DFT results

Ba₂CaWO₆ (space group #12) (-2% strain applied along the [001] axis) was studied in DFT-r2SCAN, where its theoretical smallest direct gap equals 3.356 eV. Measurements on unstrained Ba2CaWO6 (I4/m) find a band gap of 3.6 eV (powder, diffuse reflectance). Within DFT-HSE06, Mg2Cd2STe3 (space group Cm) (at 1.5 GPa) is found to have a theoretical band gap of 2.1 eV. KLaSe₂ (space group #194) was studied in SevenNet-0 (machine-learned potential), where its frequency of the lowest Γ-point optical mode (negative values denote imaginary frequencies) equals 27.96 cm-1. ZnGePAs (space group #160) was studied in PET-OMAD-S (machine-learned potential), where its bulk modulus equals 66 GPa. TiSi2C3 (space group P3m1) (+1% biaxial strain in the (10-10) plane) was studied in rSCAN, where its strain energy equals 3.157 meV per atom and its average in-plane normal stress (+ tensile, − compressive) equals 4.548 GPa. Within DFT-r2SCAN, Cs₂AgRhCl₆ (space group #164) (-2% equibiaxial strain in (101̄0)) is found to have a lattice constant c of 6.415 Å, a calculated density of 4.006 g/cm³, an average distance from each atom to its closest neighbor of 2.643 Å, a shortest bond length from Cs to its first coordination sphere of 3.548 Å, a distance from Cs to its farthest first-shell neighbor of 3.647 Å and an out-of-plane strain normal to (101̄0) of 0.798 %. Within DFT-r2SCAN, half-Heusler YPdSb (space group #216) (-3.6% equibiaxial strain in (001)) is found to have a strain energy of 33.79 meV per atom and an average in-plane normal stress (+ tensile, − compressive) of -6.584 GPa. Within DFT-r2SCAN, Mg₃ZnS₄ (space group #121) (in the unit cell of Mg₃ZnSe₄) is found to have a frequency of the lowest Γ-point optical mode (negative values denote imaginary frequencies) of 115.7 cm-1, a mean electronic dielectric constant ε_∞ of 4.111, an isotropically averaged refractive index n(λ → ∞) of 2.027 and an optical anisotropy Δn (n_e − n_o) of 0.001.